First-principles data

## Cd$_{6}$S$_{5}$Se (P3m1, no. 156)
r2SCAN meta-GGA results
electron effective mass: 0.15 electron masses

## InAlO$_{3}$ (P6$_{3}$/mmc, no. 194)
PBE0 results
theoretical band gap: 4.75 eV

## AlB$_{5}$N$_{6}$ (P-6m2, no. 187)
HSE06@PBE results
theoretical smallest direct gap: 5.247 eV

## BiSb$_{5}$Te$_{9}$, two-dimensional structure, uniaxial strain ε$_{yy}$ = +2%, y in-plane and ⊥ shortest lattice vector
LAK results
electron affinity: 4.45 eV

## HfPtS$_{4}$ (P2/m, no. 10), -3.6% (100) biaxial strain
r2SCAN+rVV10 results
volume: 19.7 Å³ per atom

## polar orthorhombic hafnium oxide (Pca2$_{1}$, no. 29)
HSE06 hybrid DFT results
theoretical smallest direct gap: 6.317 eV
experiment: HfO2 (monoclinic, P21/c): smallest direct gap = 5.61 eV (powder, 300 K, diffuse reflectance)

## SnGeSTe (R3m, no. 160)
r2SCAN meta-GGA results
formation energy: -0.20 eV per atom

## LaAgSb2 (P4/nmm)
r2SCAN meta-GGA results
lattice constant a: 4.405 Å
lattice constant c: 11.06 Å
density: 7.587 g/cm³
mean distance to the nearest neighbour: 3.039 Å
shortest distance from Sb to its first shell of neighbours: 2.878 Å
longest distance from Sb to its first shell of neighbours: 3.433 Å
experiment: a = 4.391, c = 10.848 Å (tetragonal ZrCuSi2-type, powder XRD)

## LiAsO$_{2}$ (lithium metaarsenite) (P4mm, no. 99)
DFT-LDA results
theoretical smallest direct gap: 1.571 eV

## Ga$_{5}$P$_{2}$As$_{3}$ (I-4m2, no. 119), +1% [100] uniaxial strain, lateral dimensions fixed
GFN1-xTB (tight binding) results
energy relative to the unstrained cell: 0.765 meV/atom
uniaxial stress, positive in tension: 1.060 GPa

## TaNbVN$_{3}$ (P3m1, no. 156), +3% [0001] uniaxial strain, lateral dimensions fixed
revPBE results
remark: doubtful
density of states within about 0.2 eV of the Fermi level: 0.089 states/eV per atom

## hcp Cd (P63/mmc), at 6 GPa
PBEsol+D3(BJ) results
volume: 18.5 Å³ per atom
experiment: Cd (P63/mmc) at ambient pressure: volume = 21.59 Å³/atom (diffraction)

## InGaSSe (P-6m2, no. 187), -0.75% (0001) biaxial strain
PBE+D3(BJ) results
volume: 25.0 Å³ per atom

## MoTaW$_{2}$ (P4/mmm, no. 123)
EAM (force field) results
shear modulus (Hill average): 122.8 GPa
Young's modulus (Hill average): 319.2 GPa
elastic constant C11: 434.2 GPa
elastic constant C12: 177.7 GPa
elastic constant C13: 188.3 GPa
elastic constant C33: 408.5 GPa

## SnPbGe$_{2}$ (P-4m2, no. 115)
MS2 results
remark: doubtful: it includes the strain energy of another functional's geometry
formation energy: 0.16 eV per atom

## CdCl$_{2}$ (cadmium chloride), two-dimensional structure
LAK results
ionization energy: 8.59 eV

## SnO$_{2}$ (tin dioxide) (P3$_{2}$21, no. 154), at 8 GPa
r2SCAN meta-GGA results
theoretical band gap: 1.41 eV
experiment: SnO2 (rutile, P42/mnm) at ambient pressure: band gap = 3.8 eV (powder, UV-vis-NIR diffuse reflectance)

## Mg2Zn2SeTe3 (Pmm2), +5.4% shear strain between [001] and [010]
PET-MAD-S 1.6 (machine-learned potential) results
energy relative to the unstrained cell: 6.695 meV/atom
shear stress: 1.326 GPa

## SnGeSi$_{4}$O$_{12}$ (C2, no. 5), +1% (001) biaxial strain
DFT-LDA results
theoretical band gap: 3.48 eV

## AlCu (P4/mmm, no. 123), +2.25% biaxial strain in (001), no Poisson relaxation
DFT (PBEsol) results
density of states within about 0.2 eV of the Fermi level: 0.325 states/eV per atom
mean Fermi velocity: 9.318 10⁵ m/s
mean in-plane stress, positive in tension: 5.618 GPa

## TiSnS$_{3}$Se (P3m1, no. 156)
optB86b-vdW results
remark: doubtful: it includes the strain energy of another functional's geometry
formation energy: -0.91 eV per atom

## TiSiN$_{2}$O (Cc, no. 9), +2.4% (010) biaxial strain
DFT-LDA results
theoretical band gap: 2.27 eV

## RuCu2Al6 (P-3m1)
r2SCAN meta-GGA results
remark: doubtful: it includes the strain energy of another functional's geometry
formation energy: -0.26 eV per atom

## TaNbS$_{5}$ (P2/m, no. 10)
r2SCAN meta-GGA results
density: 4.081 g/cm³
mean distance to the nearest neighbour: 2.333 Å
lattice constant a: 4.963 Å
lattice constant b: 9.435 Å
lattice constant c: 7.939 Å
β of the conventional cell: 108.1 °